| compound | symmetry | theory | V/N [Å³ per atom] | measured |
|---|---|---|---|---|
| Hf3Mn3Ru4Ir2 | P4/mmm | DFT (PBEsol) | 15.0 | - |
| C16H6S6 | C2/c, #15 | HSE06+D3(BJ) | 12.5 | volume = 12.73 Å³/atom (160 K, diffraction) |